[DFT (r2SCAN)] AuBaMg [No. 189]: atomic volume = 29.6 Å³/atom
[r2SCAN+U] AcK2O12Pu3 [No. 12]: atomic volume = 17.1 Å³/atom
[r2SCAN+rVV10] Ba2BiSb2 [No. 71]: atomic volume = 36.6 Å³/atom; vs experimental value: volume 36.55 Å³/atom (293 K, diffraction)
[DFT (r2SCAN)] RbAcRhO3 [C2/m]: atomic volume = 17.7 Å³/atom
[r2SCAN+rVV10] C19H7BF10O [No. 2]: atomic volume = 10.3 Å³/atom
[DFT (r2SCAN)] GeH2OsPu [No. 63]: atomic volume = 12.4 Å³/atom
[DFT (r2SCAN)] AuBa4Ga [No. 15]: atomic volume = 43.6 Å³/atom
[DFT (r2SCAN)] NaNpO6Sr2 [No. 14]: atomic volume = 14.9 Å³/atom
[DFT (r2SCAN)] Cu2GeHf [No. 63]: atomic volume = 14.8 Å³/atom
[DFT (r2SCAN)] AgAs4Sn5 [No. 139]: atomic volume = 23.9 Å³/atom
[r2SCAN+U] BaCaF7Mo [No. 14]: atomic volume = 15.1 Å³/atom
[DFT (r2SCAN)] CoIr2Ni3 [No. 70]: atomic volume = 12.0 Å³/atom
[DFT (r2SCAN)] In2Ir3Ti2 [No. 166]: atomic volume = 17.3 Å³/atom
[DFT (r2SCAN)] CrIr4Ti5 [No. 123]: atomic volume = 14.7 Å³/atom
[DFT (r2SCAN)] Ag3Al2Zn3 [No. 12]: atomic volume = 15.9 Å³/atom
[DFT (r2SCAN)] S3Sc2 [No. 62]: atomic volume = 19.9 Å³/atom
[DFT (r2SCAN)] O4Pr2SiTe [No. 14]: atomic volume = 17.8 Å³/atom; vs experimental value: volume 17.40 Å³/atom (diffraction)
[DFT (r2SCAN)] GeTeZr2 [No. 160]: atomic volume = 22.7 Å³/atom
[DFT (r2SCAN)] ScNi2In2 [P-3m1]: atomic volume = 17.6 Å³/atom
[DFT (r2SCAN)] GaNaO8Se2 [No. 12]: atomic volume = 13.0 Å³/atom
[r2SCAN+rVV10] LiTlCe2S4 [Cmcm]: atomic volume = 25.7 Å³/atom
[DFT (r2SCAN)] Cu3Hf4O12Sr [No. 204]: atomic volume = 11.7 Å³/atom
[r2SCAN+U+rVV10] Cs8Ni3O8 [No. 12]: atomic volume = 25.7 Å³/atom
[DFT (r2SCAN)] NbNi6Te2 [I4mm]: atomic volume = 14.8 Å³/atom